How well do first-principles methods describe CsMgH3 (R-3m)?

Lattice constant a. Calculations give 6.228 Å with r2SCAN meta-GGA and 6.226 Å with HSE06 hybrid DFT. Measurements give 6.252 Å (X-ray and neutron powder diffraction at ambient conditions).

Lattice constant c. Calculations give 22.26 Å with HSE06 hybrid DFT and 22.22 Å with r2SCAN meta-GGA. Experiment gives 22.382 Å (X-ray and neutron powder diffraction at ambient conditions).